Q: What does vdW-DF-C09 give for CoAgSi2 (space group Pmn2_1) (remark: doubtful: it relaxed to a cell whose proportions differ from the given one's by over 8%)?
A: The D(E) averaged from about 0.2 eV below to about 0.2 eV above E_F is 0.417 states/eV per atom.

Q: What does GFN1-xTB (tight binding) give for SnSi4C5 (space group R3m)?
A: The calculated energy band gap is 1.97 eV.

Q: What does MACE-MPA-0 (machine-learned potential) give for Pt3Pd5Ge8 (space group Pm) (+1% biaxial strain in the (100) plane, other dimensions held)?
A: The strain energy is 2.538 meV per atom and the direction-averaged in-plane stress σ_ip (positive for tension) is 2.372 GPa.

Task: estimate the PBE+U result for Ca2CoSn2O7 (space group P-42_1m).
Answer: length of lattice vector a 8.414 Å and cell length c 5.524 Å

Q: What does GGA-PBEsol give for Ba2SnTiO6 (space group P4/mmm) (remark: doubtful)?
A: The directionally averaged hole effective mass (harmonic mean) is 1.149 m_e.

Task: estimate the GGA-PBEsol result for BaHCl (space group P6_3/mmc) (on the lattice of SrHCl).
Answer: lowest q = 0 optical phonon frequency ν_opt (minus sign if imaginary) 85.23 1/cm

Task: estimate the PET-MAD-S 1.6 (machine-learned potential) result for In2AlAs2Sb (space group P3m1).
Answer: elastic stiffness c44 23.44 GPa, Poisson's ratio (Hill) 0.298, Vickers hardness predicted by an empirical model 3.829 GPa, polycrystalline longitudinal sound velocity 4.146 km s⁻¹, transverse elastic wave velocity in the polycrystal 2.225 km s⁻¹ and Debye temperature Θ_D from the average sound velocity 242.0 K

Q: What does GGA-PBEsol give for IrPdNi2Si2Ge2 (space group Pm) (-0.75% biaxial strain in the (001) plane)?
A: The D(E) averaged from about 0.2 eV below to about 0.2 eV above E_F is 0.304 states/eV per atom, the strain energy is 1.307 meV per atom and the direction-averaged in-plane stress σ_ip (positive for tension) is -2.057 GPa.

Q: What does MACE-MPA-0 (machine-learned potential) give for WMo4 (space group I4/mmm)?
A: The enthalpy of formation is 0.33 eV atom⁻¹.

Task: estimate the r²SCAN result for PbSi2CGe2 (space group P3m1).
Answer: enthalpy of formation 0.37 eV atom⁻¹

Task: estimate the GGA-PBEsol result for CuP2 (space group P2_1/c) (+2.4% uniaxial strain along [010]) (remark: doubtful).
Answer: mean high-frequency relative permittivity 17.63 and n_avg (long-wavelength limit, mean over directions) 4.199
Experimentally, CuP2 (monoclinic, P21/c) has an electronic permittivity of 10.5 (film, 300 K, spectroscopic ellipsometry).

Q: What does GGA-PBEsol give for Ag (space group Fm-3m)?
A: The bulk modulus K is 120 GPa.
Measurements on Ag (Fm-3m) find a bulk modulus of 104 GPa (300 K).

Task: estimate the PBE+D3(BJ) result for In3GaSe2S2 (space group P3m1).
Answer: volume per atom 26.5 Å3/atom

Task: estimate the GGA-PBEsol result for GeSi6 (space group R3m).
Answer: volume per atom 20.4 Å3/atom

Q: What does GGA-PBE give for WC-type MoP (+2.4% biaxial strain in the (0001) plane)?
A: The D(E) averaged from about 0.2 eV below to about 0.2 eV above E_F is 0.479 states/eV per atom, the average v_F is 5.294 10⁵ m/s, the strain energy is 18.20 meV per atom and the direction-averaged in-plane stress σ_ip (positive for tension) is 8.190 GPa.

Q: What does WC give for CdS (space group P6_3mc) (on the lattice of CdSe) (remark: without LO-TO splitting)?
A: The top zone-centre optical mode is 259 1/cm.
In the lab, CdS (F-43m) shows a highest zone-centre phonon of 246 cm⁻¹ (film, 4.1 nm, 100 K, in situ resonant Raman).

Q: What does GGA-PBE give for WAg (space group Pm-3m)?
A: The volume per atom is 16.7 Å3/atom.

Task: estimate the GGA-PBEsol result for MgZnO2 (space group R-3m) (+1% uniaxial strain along [11-20]).
Answer: lowest q = 0 optical phonon frequency ν_opt (minus sign if imaginary) 108.8 1/cm, mean high-frequency relative permittivity 4.120 and n_avg (long-wavelength limit, mean over directions) 2.030

Q: What does MACE-MPA-0 (machine-learned potential) give for TaTiN2 (space group P-6)?
A: The lowest q = 0 optical phonon frequency ν_opt (minus sign if imaginary) is 98.66 1/cm.

Task: estimate the DFT-LDA result for InN (space group F-43m).
Answer: Vickers hardness predicted by an empirical model 8.350 GPa, polycrystalline longitudinal sound velocity 5.582 km s⁻¹, transverse elastic wave velocity in the polycrystal 2.811 km s⁻¹ and Debye temperature Θ_D from the average sound velocity 378.2 K
As measured, InN (P63mc) has a Vickers hardness of 11.2 GPa. As measured, InN (wurtzite, P63mc) has a Debye temperature of 660 K (calorimetric, calorimetry).

Q: What does MS2 give for LaYTi2O6 (space group P4/mmm) (remark: doubtful: it includes the strain energy of another functional's geometry)?
A: The enthalpy of formation is -3.27 eV atom⁻¹.

Q: What does r²SCAN give for A15 Mo3Ge?
A: The volume per atom is 15.1 Å3/atom.

Task: estimate the PBE0 result for Lu4ScGaAl2O12 (space group R3) (+2.4% uniaxial strain along [1-100]) (remark: doubtful: it includes the strain energy of another functional's geometry).
Answer: strain energy 6.462 meV per atom

Q: What does rVV10 give for As5SbSe2Te7 (space group P3m1)?
A: The volume per atom is 29.0 Å3/atom.